ZrTiSe4 (P2/m) by r2SCAN+rVV10 => volume 23.8 Å³ per atom; vs experiment: volume 23.13 Å³/atom (diffraction)
LaYGa2 (Amm2) by LAK => volume 27.3 Å³ per atom